Simulation summary

At the DFT-HSE06 level, rhombohedral La<sub>3</sub>GaO<sub>6</sub> (space group R-3) shows a ΔE<sub>f</sub> of -3.0 eV atom⁻¹.
At the r2SCAN+rVV10 level, tetragonal SnCl<sub>2</sub>F<sub>2</sub> (tin dichloride difluoride) (space group I4/mmm) shows a ΔE<sub>f</sub> of -2.0 eV atom⁻¹.
At the DFT-r2SCAN level, monoclinic CuScSe<sub>2</sub> (space group C2/m) shows a ΔE<sub>f</sub> of -1.3 eV atom⁻¹.
At the DFT-r2SCAN level, YAH (yttrium orthoaluminate) shows a ΔE<sub>f</sub> of -3.5 eV atom⁻¹. Experimentally, YAlO3 (perovskite, Pnma) has a formation enthalpy of -1813.4 kJ/mol (298 K).
At the r2SCAN+rVV10 level, cubic Ba<sub>2</sub>La<sub>3</sub>Ac<sub>3</sub>In<sub>8</sub> (space group Pm-3m) shows a ΔE<sub>f</sub> of -0.5 eV atom⁻¹.
At the DFT (LDA) level, tetragonal SrYPd<sub>2</sub> (space group P4/mmm) shows a ΔE<sub>f</sub> of -0.7 eV atom⁻¹.
At the DFT-r2SCAN level, orthorhombic GdPd (space group Cmcm) shows a ΔE<sub>f</sub> of -0.8 eV atom⁻¹. Experiment gives it a formation enthalpy of -165 kJ/mol (by direct synthesis calorimetry).
According to DFT-r2SCAN, orthorhombic AcPtInSn<sub>2</sub> (space group Imm2) has a ΔE<sub>f</sub> of -0.8 eV atom⁻¹.
According to DFT-PBE, cubic BaSrPt (space group F-43m) has a ΔE<sub>f</sub> of -0.6 eV atom⁻¹.
At the r2SCAN+rVV10 level, tetragonal ZnMo<sub>2</sub>S<sub>7</sub> (space group P-42<sub>1</sub>m) shows a ΔE<sub>f</sub> of -0.4 eV atom⁻¹.
At the DFT-r2SCAN level, monoclinic Al<sub>2</sub>As<sub>2</sub>O<sub>7</sub> (space group Cm) (spin-restricted) shows a ΔE<sub>f</sub> of -2.0 eV atom⁻¹.
According to r2SCAN+rVV10, trigonal CaCd<sub>2</sub>Sb<sub>2</sub> (space group P-3m1) has a ΔE<sub>f</sub> of -0.6 eV atom⁻¹.